Calculated properties

With r2SCAN+D3(BJ), we obtain for a neutral S vacancy (site 6 of 6) in Ag9BS6 (space group P1) (32-atom cell) a calculated largest energy gap near the Fermi level of 0.993 eV and a calculated E_gap (HOMO-LUMO) of 0.993 eV. Calculations on barium zinc oxysulfide (space group #156) with HSE06 yield a calculated largest energy gap near the Fermi level of 3.534 eV and a calculated E_gap (HOMO-LUMO) of 3.534 eV. In experiments on BaZnOS (orthorhombic), the band gap is 3.9 eV. Calculations on Mg substituting for Ti in ilmenite-type ZnTiO3 (space group R-3) (1 in 8) with HSE06 yield a calculated largest energy gap near the Fermi level of 4.045 eV, a calculated E_gap (HOMO-LUMO) of 0.000 eV, a total spin magnetic moment of the cell of 2 Bohr magnetons and a largest local spin magnetic moment μ_spin of 0.315 Bohr magnetons. Measurements on undoped ZnTiO3 (R-3) find a band gap of 3.1 eV. Calculations on Cd₆Se₅Te (space group #25) with evGW@r2SCAN yield a calculated largest energy gap near the Fermi level of 1.155 eV and a calculated E_gap (HOMO-LUMO) of 1.155 eV. Calculations on Sr2OTe (space group P4/nmm) with LMBJ yield a calculated largest energy gap near the Fermi level of 2.801 eV and a calculated E_gap (HOMO-LUMO) of 2.801 eV. Calculations on ordered InTe₀.₅S₀.₅ (space group #31) with LDA yield a calculated largest energy gap near the Fermi level of 0.468 eV and a calculated E_gap (HOMO-LUMO) of 0.468 eV. Calculations on CaB₁₂Sn (space group #225) with LAK yield a calculated largest energy gap near the Fermi level of 0.718 eV and a calculated E_gap (HOMO-LUMO) of 0.718 eV. Calculations on neutral antisite P on the As sublattice in GaAl₃P₂As₂ (space group #35) (32-atom cell) with DD-r2SCANH yield a calculated largest energy gap near the Fermi level of 2.197 eV and a calculated E_gap (HOMO-LUMO) of 2.197 eV. Calculations on wurtzite-derived Mg₂PN₃ with vdW-DF2 yield a calculated largest energy gap near the Fermi level of 3.658 eV and a calculated E_gap (HOMO-LUMO) of 3.658 eV. Experimentally, it has a band gap of 5.0 eV (powder, diffuse reflectance). Calculations on neutral interstitial Cu in Zn₇Se₆Te (space group #44) (28-atom cell) with HSE06 yield a calculated largest energy gap near the Fermi level of 1.589 eV and a calculated E_gap (HOMO-LUMO) of 0.000 eV. With HSE06, we obtain for neutral interstitial Cd in Cs₂CaCd₂O₄ (space group #12) (27-atom cell) a calculated largest energy gap near the Fermi level of 2.188 eV and a calculated E_gap (HOMO-LUMO) of 2.188 eV. With r²SCAN, we obtain for Ta-site Nb in lanthanum tantalate (space group #36) (1 in 4) a calculated largest energy gap near the Fermi level of 3.708 eV and a calculated E_gap (HOMO-LUMO) of 3.708 eV. Calculations on Si-site W in orthorhombic silicon diselenide (space group #72) (1 in 16) with GW (G0W0 from r2SCAN) yield a calculated largest energy gap near the Fermi level of 1.565 eV and a calculated E_gap (HOMO-LUMO) of 1.424 eV. In the lab, undoped SiSe2 (phase not stated) shows a band gap of 2.4 eV. With HSE06, we obtain for LiTaRuSi (space group #216) a calculated largest energy gap near the Fermi level of 1.131 eV and a calculated E_gap (HOMO-LUMO) of 1.131 eV. Calculations on Ca-site Co in orthorhombic calcium titanate (1 in 8) with CAM-B3LYP (remark: doubtful) yield a calculated largest energy gap near the Fermi level of 6.569 eV. Measurements on undoped CaTiO3 (perovskite, Pnma) find a band gap of 3.5 eV (approximate). With sX-LDA, we obtain for a neutral Mg-on-Zn antisite (site 3 of 3) in MgHgZn3Te5 (space group Cm) (30-atom cell) a calculated largest energy gap near the Fermi level of 1.201 eV and a calculated E_gap (HOMO-LUMO) of 1.201 eV. Calculations on Mg₂Ac₄Ni₂O₁₁N (space group #6) (close pair) with r²SCAN yield a calculated largest energy gap near the Fermi level of 0.344 eV and a calculated E_gap (HOMO-LUMO) of 0.000 eV. Calculations on Ag-site Na (site 2 of 2) in silver thioarsenate (space group #31) (1 in 12) with evGW0@r2SCAN yield a calculated largest energy gap near the Fermi level of 1.503 eV and a calculated E_gap (HOMO-LUMO) of 1.503 eV. Calculations on neutral antisite S on the Au sublattice in AuHS (space group #39) (48-atom cell) with r2SCANh (remark: doubtful) yield a calculated largest energy gap near the Fermi level of 2.255 eV, a total spin magnetic moment of the cell of 1 Bohr magnetons and a largest local spin magnetic moment μ_spin of 0.200 Bohr magnetons. Calculations on Ga substituting for In in InAl3As4 (space group Pmm2) (1 in 4) with DD-RSH-CAM yield a calculated largest energy gap near the Fermi level of 2.109 eV and a calculated E_gap (HOMO-LUMO) of 2.109 eV. With r2SCANh, we obtain for a neutral Se monovacancy (site 2 of 4) in MgPbSn₄Se₆ (space group #10) (24-atom cell) a calculated largest energy gap near the Fermi level of 0.650 eV and a calculated E_gap (HOMO-LUMO) of 0.650 eV. Calculations on a neutral K vacancy in KB2TaO6 (space group Pmn21) (40-atom cell) with DD-r2SCANH (remark: doubtful: a hybrid seldom loses a moment, so this one has probably kept a false state from its start) yield a calculated largest energy gap near the Fermi level of 5.833 eV, a calculated E_gap (HOMO-LUMO) of 0.000 eV, a total spin magnetic moment of the cell of 0.000 Bohr magnetons and a largest local spin magnetic moment μ_spin of 0.132 Bohr magnetons. With HSE06, we obtain for O-site S (4-fold site) in orthorhombic perovskite YGaO₃ (1 in 24) a calculated largest energy gap near the Fermi level of 4.887 eV and a calculated E_gap (HOMO-LUMO) of 4.887 eV. With LDA, we obtain for a neutral N monovacancy (site 1 of 6) in ScAl₂N₃ (space group #8) (36-atom cell) a calculated largest energy gap near the Fermi level of 1.280 eV and a calculated E_gap (HOMO-LUMO) of 0.204 eV.